Calculated properties

HfTiSi2 in P21/m, +1.2% biaxial strain in the (001) plane
functional: PBEsol
average DOS within approximately ±0.2 eV of the Fermi level: 0.275 states/eV per atom
E_strained − E_unstrained: 3.869 meV/atom
average in-plane stress (σxx + σyy)/2 (tensile > 0): 3.376 GPa

Pd5Co2Fe3 in C2/m
functional: PBE
minimum distance from Co to its nearest neighbors: 2.664 Å
longest Co–neighbour distance in the first coordination sphere: 2.695 Å

FeAg2As2O7 in Imma
functional: r2SCAN
maximum site-projected spin moment: 3.660 μB

Al8AgCuNi2Pt4 in Imm2, +3% biaxial strain parallel to (001)
functional: PBE
average DOS within approximately ±0.4 eV of the Fermi level: 0.303 states/eV per atom
average in-plane stress (σxx + σyy)/2 (tensile > 0): 3.631 GPa

AlB3N4 in Pmm2, at 3 GPa
functional: PBE+D3(BJ)
longest N–neighbour distance in the first coordination sphere: 1.582 Å
volume change: -6.774 %

CuMgPBr in P4/mmm
functional: PBE
average DOS within approximately ±0.2 eV of the Fermi level: 0.623 states/eV per atom
Fermi velocity averaged over the Fermi surface: 4.124 10⁵ m/s

Zn3Cd2O5 in R3m, -1.5% biaxial strain parallel to (10-10)
functional: CHGNet 0.3.0+D3(BJ) (machine-learned potential)
E_strained − E_unstrained: 2.594 meV/atom
average in-plane stress (σxx + σyy)/2 (tensile > 0): -1.967 GPa

tungstia in Pbca
functional: r²SCAN+rVV10
formation energy per atom: -2.33 eV atom⁻¹
expt.: WO3 (P21/c): formation enthalpy -838.6 kJ/mol, or -2.173 eV/atom (298 K)

GeSi3 in P3m1, +2% biaxial strain parallel to (10-10)
functional: GFN1-xTB (tight binding)
remark: without LO-TO splitting
highest Γ-point phonon frequency: 429 cm⁻¹
expt.: Si0.75Ge0.25 (diamond-type random alloy, Fd-3m): highest zone-centre phonon 502 cm⁻¹ (film, 300 K, Raman scattering)

InGaPBi in Cm
functional: r2SCAN
remark: doubtful: it includes the strain energy of another functional's geometry
formation energy per atom: -0.17 eV atom⁻¹

indium(II) sulfide, nanosheet, uniaxially strained by +1.5% along a shortest lattice vector
functional: r²SCAN+D3(BJ)
VBM depth below vacuum: 6.64 eV

β-elemental tin in I41/amd
functional: RPBE
average DOS within approximately ±0.2 eV of the Fermi level: 0.490 states/eV per atom
Fermi velocity averaged over the Fermi surface: 12.60 10⁵ m/s

Ruddlesden-Popper distrontium stannate in I4/mmm, +2.4% biaxial strain in (100), no Poisson relaxation
functional: PBE
theoretical direct gap Eg,dir: 2.855 eV
expt.: unstrained Sr2SnO4 (Cmce): optical gap 4.6 eV (roughly, at an unstated temperature, by optical absorption)

AlAg in Cmmm, external pressure of 5 GPa
functional: PBE
volume per atom: 16.4 A^3/atom
expt.: AlAg (R-3m) at ambient pressure: volume 17.18 Å³/atom (diffraction)

SnPb in F222, -1% biaxial strain parallel to (100)
functional: LDA
average DOS within approximately ±0.2 eV of the Fermi level: 0.522 states/eV per atom

thorium titanate in C2/m, +3% axial strain in the [001] direction
functional: LAK
remark: doubtful
electron band mass: 2.02 m₀